## TaNbAu intermetallic (P4/nmm), constrained to the TaNbPd lattice
GGA-PBEsol results
electronic DOS in a window of about ±0.2 eV centered on the Fermi energy: 0.677 states/eV per atom
orientationally averaged unscreened plasma frequency: 5.013 eV
unscreened plasma energy in the basal plane: 5.154 eV
c-axis unscreened plasma energy: 4.717 eV
orientation-averaged ρλ product: 10.30 10⁻¹⁶ Ω m²
ab-plane ρ × λ: 9.578 10⁻¹⁶ Ω m²

## AgCuZnSiSe₄ (I4̄)
SOGGA11 results
formation enthalpy: -0.2 eV/atom

## TiSnPtS6 (R3), +1.2% biaxial strain in the (0001) plane
HSE06+D3(BJ) results
remark: without LO-TO splitting
ω_max(Γ): 343 cm⁻¹

## Pb₃ZnS₃Te (R3m)
GGA-PBEsol results
remark: without LO-TO splitting
ω_max(Γ): 294 cm⁻¹

## HfNbCr₄ intermetallic (F4̄3m)
r²SCAN results
electronic DOS in a window of about ±0.2 eV centered on the Fermi energy: 0.556 states/eV per atom

## hafnium sulfide (Hf₂S) (P3̄m1)
r2SCAN-L results
electronic DOS in a window of about ±0.2 eV centered on the Fermi energy: 0.259 states/eV per atom
Fermi velocity averaged over the Fermi surface: 5.073 10⁵ m/s

## Al2Te3 (R-3m)
r2SCAN+rVV10 results
electronic DOS in a window of about ±0.2 eV centered on the Fermi energy: 0.192 states/eV per atom

## HfTiVInC (Pmmm)
DFT-LDA results
calculated band-gap energy: 0.0 eV

## CuSiAsS (R3m)
HSE results
atomic volume: 19 Å3/atom

## AlBNP (P3m1), +0.75% biaxial strain in the (0001) plane
vdW-DF3-opt2 results
strain energy: 1.683 meV/atom
half-trace of the in-plane stress tensor (compression negative): 3.141 GPa

## CdZr₂Al intermetallic (P4/mmm)
GGA-PBEsol results
θD from elastic constants: 328.7 K

## NiCuAl intermetallic (Imma)
EAM (force field) results
remark: doubtful: it relaxed to a cell whose proportions differ from the given one's by over 8%
atomic volume: 14 Å3/atom

## HfZr3P2 (I4mm)
r²SCAN results
electronic DOS in a window of about ±0.2 eV centered on the Fermi energy: 0.531 states/eV per atom

## Y₂CdCu intermetallic (P4/mmm)
DFT-LDA results
formation enthalpy: -0.2 eV/atom

## rubidium sodium cadmium fluoride (RbNaCdF₆) (P312), applied [112̄0]–[0001] shear of +3%
r²SCAN results
electronic DOS in a window of about ±0.2 eV centered on the Fermi energy: 1.218 states/eV per atom
strain energy: 0.595 meV/atom
shearing stress: 0.329 GPa

## Ti4Bi2Sb5As (Amm2), +2.4% biaxial strain in the (010) plane
HSE results
calculated band-gap energy: 0.0 eV

## NiAs-type PtSn, ε_biax = -0.75% in the (0001) plane
GGA-PBEsol results
remark: without LO-TO splitting
ω_max(Γ): 189 cm⁻¹

## Ta₂Re₂S₇Se (P3m1)
r2SCAN+D3(BJ) results
ρ: 7.561 g/cm3
average nearest-neighbor distance: 2.435 Å
length of lattice vector a: 3.297 Å
lattice parameter c: 24.21 Å
⟨dNN⟩ (Re site, 6-fold coordination): 2.422 Å

## tungstenite (WS₂) (P6₃/mmc)
r2SCAN+D3(BJ) results
atomic volume: 18 Å3/atom
experimental value: volume = 17.68 Å³/atom (diffraction)

## KCO₂H (Cmcm)
r²SCAN results
remark: without LO-TO splitting
ω_max(Γ): 2932 cm⁻¹

## DyMn2O6 (P-31m)
HSE results
remark: not the ground state; doubtful: the cell isn't fully relaxed
net magnetization: 1.3 μB/atom

## Mo2CrS2Se4 (P3m1), -3% biaxial strain in the (0001) plane, other dimensions held
HSEsol results
remark: not the ground state; doubtful
calculated band-gap energy: 0.2 eV

## Sr₂SeH₂ (I4/mmm)
AM05 results
atomic volume: 20 Å3/atom

## CeNiGe3 (Fmm2)
HSE results
remark: doubtful
atomic volume: 18 Å3/atom

## AlB₂N₃ (I4̄m2)
TASK results
calculated band-gap energy: 4.4 eV

## TaPt (P4/mmm)
r²SCAN results
formation enthalpy: -0.7 eV/atom

## Sb2S3 (P21/c)
HSE06+D3(BJ) results
calculated band-gap energy: 2.3 eV
experimental value: Sb2S3 (orthorhombic layered stibnite, Pnma): band gap = 1.73 eV (single crystal, UV-visible absorption)

## strontium indium oxide (Sr₂InO₄) (I4/mmm)
GGA-PBEsol results
formation enthalpy: -2.1 eV/atom

## manganese vanadium phosphide (MnV₃P₂) (I4mm)
r2SCAN+SOC results
electronic DOS in a window of about ±0.2 eV centered on the Fermi energy: 0.653 states/eV per atom
maximum spin magnetic moment on a single atom: 3.408 Bohr magnetons
magnitude of the largest atomic orbital magnetic moment: 0.011 Bohr magnetons

## strontium palladium copper germanide (SrPdCuGe₂) (I4̄m2), pressure: 12 GPa
HSE results
lowest Γ-point phonon frequency excluding acoustic modes (imaginary reported as negative): 63.44 cm⁻¹

## strontium bismuth oxide (SrBi₂O₆) (P3̄1m), +4.5% biaxial strain parallel to (101̄0), zero out-of-plane strain
GGA-PBEsol results
strain energy: 30.95 meV/atom
half-trace of the in-plane stress tensor (compression negative): 6.214 GPa

## silver gold selenide (Ag₃AuSe₂) (R32)
r²SCAN results
remark: without LO-TO splitting
ω_max(Γ): 202 cm⁻¹